Computed values

Task: estimate the rigid-ion Morse (force field) result for α-quartz silica (remark: doubtful).
Answer: ΔE relative to C2/c 17.78 meV per atom

Task: estimate the MS2 result for ZrW5N6 in C2/m (remark: doubtful: it includes the strain energy of another functional's geometry).
Answer: formation enthalpy -0.18 eV per atom

Task: estimate the PET-MAD-S 1.6+D3(BJ) (machine-learned potential) result for monoclinic TiHf2S3Se3 in Cm, No. 8 ((001) in-plane biaxial strain of +1.5%).
Answer: strain energy per atom 4.460 meV per atom and mean in-plane stress σ_∥ (positive = tensile) 2.115 GPa

Task: estimate the LDA result for monoclinic Zn2SiGeN4 in Pc, No. 7 ((001) biaxial strain, ε_∥ = +2%, ε_⊥ = 0).
Answer: calculated smallest valence-to-conduction band gap at the same k-point 2.689 eV

Q: What does PBE give for monoclinic Ni3IrSi4 in Pm, No. 6?
A: The average DOS within approximately ±0.2 eV of the Fermi level is 0.274 states/eV per atom.

Task: estimate the PBE result for monoclinic ordered Sc0.6In0.4N in C2/m, No. 12 ([001] axis strained uniaxially by -1.5%).
Answer: strain energy per atom 2.960 meV per atom and σ (uniaxial, tension positive) -5.001 GPa

Q: What does SevenNet-l3i5 (machine-learned potential) give for tetragonal ordered In0.5Ga0.5Se in P4/mmm, No. 123 (remark: without LO-TO splitting)?
A: The highest optical phonon frequency at Γ is 144 cm⁻¹.

Q: What does PBE give for tetragonal Sc2GaInN4 in P-42m, No. 111 (same cell size and shape as InGaAl2N4)?
A: The second-order elastic constant C33 is 283.3 GPa and the second-order elastic constant C44 is 37.44 GPa.

Task: estimate the PET-OMAD-S (machine-learned potential) result for orthorhombic ordered TiSe0.5S0.5 in Imm2, No. 44 ((100) in-plane biaxial strain of +0.75%).
Answer: average volume per atom 15.6 A^3/atom

Q: What does Tersoff (force field) give for trigonal CSi3 in P3m1, No. 156 ([0001] axis strained uniaxially by -0.5%)?
A: The average volume per atom is 14.4 A^3/atom.

Q: What does SCAN give for In3GaAlSb5 in Cm (remark: doubtful: it includes the strain energy of another functional's geometry)?
A: The formation enthalpy is -0.17 eV per atom.

Q: What does PBEsol give for tetragonal SnInCu2 in P4/mmm, No. 123?
A: The average volume per atom is 17.5 A^3/atom.

Task: estimate the HSE06 result for monoclinic TiZrHf2O8 in Cm, No. 8 (pressurized to 4 GPa).
Answer: calculated bandgap energy 4.47 eV

Q: What does HSE06@PBE give for trigonal ordered AlP0.5As0.5 in P3m1, No. 156?
A: The calculated bandgap energy is 1.91 eV.

Q: What does PBE give for trigonal ordered ZnSe0.5Te0.5 in P3m1, No. 156?
A: The m_e* is 0.08 m_e.

Q: What does SevenNet-l3i5 (machine-learned potential) give for cubic GeRuSi in F-43m, No. 216 (remark: without LO-TO splitting)?
A: The highest optical phonon frequency at Γ is 272 cm⁻¹.

Q: What does PBE give for monoclinic Cu3Ni2 in C2/m, No. 12 ((001) in-plane biaxial strain of -2%)?
A: The strain energy per atom is 7.553 meV per atom and the mean in-plane stress σ_∥ (positive = tensile) is -5.069 GPa.

Task: estimate the LDA result for tetragonal NiMnCoFe in P4mm, No. 99 (remark: doubtful).
Answer: mean Fermi velocity ⟨v_F⟩ 2.126 10⁵ m/s

Task: estimate the HSE06@PBE result for a sheet of PbO (+3% uniaxial strain in its plane, at right angles to a shortest lattice vector, other dimensions held).
Answer: electron affinity 1.93 eV

Task: estimate the r2SCAN result for cubic TiGe in F-43m, No. 216.
Answer: average volume per atom 24.7 A^3/atom

Task: estimate the PBEsol result for Pb2SeTe in P-4m2.
Answer: average volume per atom 42.6 A^3/atom

Q: What does PBE give for cubic HfO2 in Fm-3m?
A: The unit-cell edge length a is 5.096 Å, the ρ is 10.57 g/cm3, the mean nearest-neighbour distance is 2.206 Å and the minimum pair distance r_min around Hf sites is 2.206 Å.
Experimentally, it has a = 5.1 Å (CaF2 type (C1)) and a density of 10.3 g/cm³ (fluorite, high-temperature phase).

Q: What does PET-MAD-S 1.6 (machine-learned potential) give for tetragonal ordered AlAs0.5Sb0.5 in P-4m2, No. 115?
A: The lowest optical phonon frequency at Γ (imaginary shown as negative) is 83.62 cm⁻¹.

Task: estimate the r2SCAN result for sigma-AlTa2 in P4_2/mnm, No. 136 ([110] axis strained uniaxially by +1%).
Answer: average volume per atom 17.1 A^3/atom

Task: estimate the AM05 result for rhombohedral ordered Sn2.5Ge0.5C2 in R3m, No. 160 (pressurized to 2.5 GPa).
Answer: average volume per atom 18.0 A^3/atom

Task: estimate the r2SCAN result for cubic NbCaO3 (remark: doubtful).
Answer: average DOS within approximately ±0.2 eV of the Fermi level 0.236 states/eV per atom

Task: estimate the WC result for LaFeO3 in Pm-3m (at 3 GPa).
Answer: average DOS within approximately ±0.2 eV of the Fermi level 0.440 states/eV per atom, near-E_F spin polarization -58.23 % and highest spin magnetic moment among all atomic sites 2.575 μ_B
As measured, LaFeO3 (Pnma) at ambient pressure has an ordered moment of 3.77 μB (powder, for Fe, time-of-flight neutron diffraction).

Q: What does r2SCAN give for orthorhombic TaPb2ScO6 in Amm2, No. 38?
A: The hole effective mass (harmonic mean over directions) is 0.619 m_e.

Task: estimate the PBE+U result for monoclinic TaMnF7 in P2_1/m, No. 11.
Answer: unit-cell edge length a 5.406 Å, b 8.046 Å, unit-cell edge length c 5.722 Å and conventional unit-cell parameter β 93.90 °

Q: What does PBE give for 10H-zinc sulfide in P6_3mc, No. 186 ((10-10) in-plane biaxial strain of +1.5%)?
A: The hole effective mass (harmonic mean over directions) is 0.405 m_e, the strain energy per atom is 3.309 meV per atom and the mean in-plane stress σ_∥ (positive = tensile) is 1.839 GPa.
In experiments on unstrained ZnS (phase not stated), the hole mass is 0.58 m_e.

Q: What does B3LYP give for tetragonal Mg2SrN2 in P4mm, No. 99 (uniaxial [100] strain of -1.5%, laterally clamped)?
A: The calculated smallest valence-to-conduction band gap at the same k-point is 2.916 eV.

Task: estimate the WC result for hexagonal Li6NBi in P-6m2, No. 187 (same cell size and shape as Li6NSb).
Answer: calculated bandgap energy 0.00 eV